First-principles data

| formula | symmetry | functional | result | experiment |
|---|---|---|---|---|
| BaCd$_2$Cs$_2$O$_4$ | C2/m, #12 | DFT (r2SCAN) | number of electrons in occupied 2p states per O atom 5.3; DOS-weighted average of E − E$_{VBM}$ over occupied O 2p states -1.14 eV | - |
| BiAuTe | P3m1 | r²SCAN+rVV10 | ε$_2$^inter(0.5 eV) 40; ε$_2$^inter(0.75 eV) 98; ε$_2$^inter(1 eV) 138; ε$_2$^inter(1.25 eV) 79; ε$_2$^inter(1.5 eV) 46; ε$_2$^inter(2 eV) 23 | - |
| Y3ScAu2 | Pmc21 | DFT (r2SCAN) | D(E$_F$) with spin-orbit interaction 0.79 per eV per atom | - |
| HgInSI | P3m1 | r²SCAN+rVV10 shifted to the HSE06 gap | zero-frequency electronic refractive index 2.61; ion-clamped dielectric constant 6.83; index of refraction at 589 nm 2.86; long-wavelength refractive-index anisotropy 0.299; birefringence at a wavelength of 589 nm 0.448; E$_{onset}$ (direct absorption, α = 1/μm) 1.60 eV | - |
| O$_3$V$_2$ | P$\bar{1}$, #2 | hybrid DFT (HSE06) | theoretical band gap 2.36 eV | O3V2 (monoclinic, antiferromagnetic insulator, C2/c): band gap = 0.75 eV (single crystal, optical conductivity) |
| CaMn2I6 | P-31m | r²SCAN+U+rVV10 | band-gap shift per unit pressure -78.7 meV/GPa; theoretical hydrostatic deformation potential of the gap (dE_g/dlnV) 1.23 eV; theoretical rate of change of the minimum vertical gap with the natural logarithm of volume 1.05 eV; logarithmic volume derivative of the magnetic moment 0.02; bulk modulus of elasticity 15.6 GPa | - |
| Ba$_4$O$_{12}$Sn$_3$Sr | Im$\bar{3}$m, #229 | DFT (r2SCAN) | density of states at the Fermi level 0.53 per eV per atom | - |
| InS$_4$Zr$_2$ | P2/m, #10 | r²SCAN+rVV10 | plasma frequency 2.85 eV; rms Fermi velocity ⟨v_F²⟩^(1/2) 4.71 ×10⁵ m/s; ρλ 29.4 ×10⁻¹⁶ Ω m²; ħω_p,min 1.47 eV; maximum plasma frequency 3.57 eV; electrical resistivity times electron mean free path (ρ·λ) for transport along the best axis 19.2 ×10⁻¹⁶ Ω m² | - |
| CGaTiV | P$\bar{3}$m1, #164 | DFT (r2SCAN) | average interband ε₂ between 800 and 2500 nm 31 | - |
| ScTa2Ir9 | P4/mmm | DFT (r2SCAN) | density of states at the Fermi level 0.52 per eV per atom | - |
| BCaCu$_2$S$_4$ | I$\bar{4}$2m, #121 | DFT (r2SCAN) | electric field gradient (EFG) V$_{zz}$ at calcium nuclei 0.60 ×10²¹ V/m²; calcium electric field gradient (EFG) asymmetry parameter 0.00; magnitude of the Ca quadrupole coupling constant 0.587 MHz; highest ν$_{NQR}$(Ca) 0.126 MHz; electric field gradient (EFG) V$_{zz}$ at copper nuclei 1.67 ×10²¹ V/m²; copper electric field gradient (EFG) asymmetry parameter 0.00 | - |
| Mg$_4$PtZn$_2$ | R$\bar{3}$m, #166 | DFT (r2SCAN) | spectral width of the hyperbolic regime 0.00 eV; average interband ε₂ between 800 and 2500 nm 41 | - |